{"compound": "Ti2CS", "space_group": "P63/mmc", "method": "r2SCAN", "V/N [Å3/atom]": 12.5, "experiment": "volume 12.49 Å³/atom (diffraction)"}